Calculated properties

ordered MgSn0.5Ge0.5O3 (R3, no. 146), (0001) plane strained biaxially by +1% by GGA-PBE => volume 11.0 Å³/atom
magnesium hafnate (C2/m, no. 12) by GGA-PBE => volume 13.1 Å³/atom
MoW3 (Fm-3m), -2% biaxial strain in the (001) plane by GGA-PBEsol => volume 15.2 Å³/atom
WNb6 (Fmmm, no. 69), -1.2% uniaxial strain parallel to [100] by GFN1-xTB (tight binding) => volume 18.5 Å³/atom
TaRuCo2 (P4/mmm, no. 123) by r²SCAN => volume 12.8 Å³/atom
Ge5Si9 (R3m, no. 160), (10-10) plane strained biaxially by +1.5% by Tersoff (force field) => volume 21.4 Å³/atom
PbSnSe2 (R-3m, no. 166), +3.6% uniaxial strain parallel to [11-20] by PET-OMat-S (machine-learned potential) => volume 29.2 Å³/atom
CdNi2O4 (I4_1/a, no. 88) by GGA-PBEsol => volume 10.8 Å³/atom
rock-salt RbH (Fm-3m), -0.75% biaxial strain in the (001) plane by vdW-DF-cx => volume 26.7 Å³/atom [measured: unstrained RbH (Fm-3m): volume 27.35 Å³/atom (298 K, diffraction)]
ilmenite-type magnesium metastannate (R-3, no. 148) by PET-MAD-S 1.6 (machine-learned potential) => volume 11.3 Å³/atom
HfNbSi4 (F222) by GGA-PBE => volume 15.4 Å³/atom
corundum-type indium sesquioxide (R-3c, no. 167) by SevenNet-l3i5+D3(BJ) (machine-learned potential) => volume 13.0 Å³/atom [measured: volume 12.61 Å³/atom (diffraction)]
Ga3NPAs (P3m1, no. 156) by PET-OMAD-S (machine-learned potential) => volume 17.8 Å³/atom
VSiC2 (P3m1, no. 156) by MACE-MPA-0 (machine-learned potential) => volume 11.1 Å³/atom
Sr2InSbN4 (C2/m, no. 12) by GGA-PBE => volume 14.9 Å³/atom
Co2Ni3Si10 (R-3m, no. 166) by GFN1-xTB (tight binding) => volume 14.4 Å³/atom